Task: estimate the vdW-DF-C09 result for Ca2ZrSnO6 [Fm-3m] (remark: doubtful: it includes the strain energy of another functional's geometry).
Answer: ΔH_f -2.9 eV per atom

Task: estimate the PBEsol result for cubic SrSnHfTiO6 [F-43m, #216].
Answer: ΔH_f -2.9 eV per atom

Task: estimate the LDA result for hexagonal VWSe2Te2 [P-6m2, #187] (remark: doubtful: it includes the strain energy of another functional's geometry).
Answer: ΔH_f -0.4 eV per atom

Task: estimate the PBEsol result for rhombohedral LaAlO3 [R-3c].
Answer: ΔH_f -3.5 eV per atom
Measurements on it find a formation enthalpy of -1801.6 kJ/mol (perovskite, 298 K).

Task: estimate the PET-MAD-S 1.6 (machine-learned potential) result for monoclinic TiNbAl4 [P2, #3].
Answer: ΔH_f -0.2 eV per atom

Task: estimate the PBE result for CuAgCl2 [P4/mmm].
Answer: ΔH_f -0.3 eV per atom

Task: estimate the WC result for tetragonal NiCu3As2 [P-4m2, #115].
Answer: ΔH_f 0.0 eV per atom

Task: estimate the vdW-DF result for rhombohedral GePb2C2 [R3m, #160].
Answer: ΔH_f 1.1 eV per atom

Task: estimate the WC result for trigonal InGa3Al2As6 [P3m1, #156].
Answer: ΔH_f -0.3 eV per atom

Task: estimate the PBEsol result for rhombohedral Li2TaVO6 [R3, #146].
Answer: ΔH_f -2.5 eV per atom

Task: estimate the LDA result for trigonal TiAlN [P31m, #157] (remark: doubtful: it includes the strain energy of another functional's geometry).
Answer: ΔH_f -1.0 eV per atom

Q: What does optB88-vdW give for orthorhombic Pd3Nb2S8 [Pbam, #55]?
A: The ΔH_f is -0.9 eV per atom.

Q: What does PBEsol give for cubic Pd2SiO4 [Fd-3m, #227]?
A: The ΔH_f is -1.0 eV per atom.

Q: What does SCAN give for Ti3Co3PbSi2 [P-62m] (remark: doubtful: it includes the strain energy of another functional's geometry)?
A: The ΔH_f is -0.5 eV per atom.

Task: estimate the r2SCAN result for orthorhombic TiWN2 [Pmm2, #25].
Answer: ΔH_f -1.2 eV per atom

Q: What does PET-MAD-S 1.6 (machine-learned potential) give for tetragonal GeF2 (germanium(II) fluoride) [P42/mnm, #136] (remark: doubtful: it includes the strain energy of another functional's geometry)?
A: The ΔH_f is -2.0 eV per atom.
In experiments on GeF2 (P212121), the formation enthalpy is -157.3 kcal/mol (single crystal, 298 K, fluorine bomb calorimetry).

Q: What does SevenNet-l3i5 (machine-learned potential) give for γ-TiCu [P4/nmm]?
A: The ΔH_f is -0.2 eV per atom.
Measurements on TiCu (P4/nmm) find a formation enthalpy of -22.2 kJ/mol (powder, calorimetry).

Task: estimate the PBE result for Ca2TiTaO6 [I4/m].
Answer: ΔH_f -3.1 eV per atom

Q: What does PBE+D3 give for monoclinic ordered In0.5Ga0.5Sb [Cm, #8] (Cm-ordered) (remark: doubtful: it includes the strain energy of another functional's geometry)?
A: The ΔH_f is -0.1 eV per atom.

Task: estimate the MACE-MPA-0 (machine-learned potential) result for tetragonal TaMoCo6 [P4/mmm, #123].
Answer: ΔH_f -0.1 eV per atom

Q: What does PBE give for trigonal Cd3S2Se [P31m, #157] (remark: doubtful: it includes the strain energy of another functional's geometry)?
A: The ΔH_f is -0.6 eV per atom.

Task: estimate the RPBE result for monoclinic ZrTaSi2 [P21/m, #11] (remark: doubtful: it includes the strain energy of another functional's geometry).
Answer: ΔH_f -0.6 eV per atom

Q: What does PBEsol give for orthorhombic zinc germanium dinitride?
A: The ΔH_f is -0.3 eV per atom.

Q: What does PET-MAD-S 1.6 (machine-learned potential) give for orthorhombic In3GaNSb3 [Amm2, #38]?
A: The ΔH_f is 0.0 eV per atom.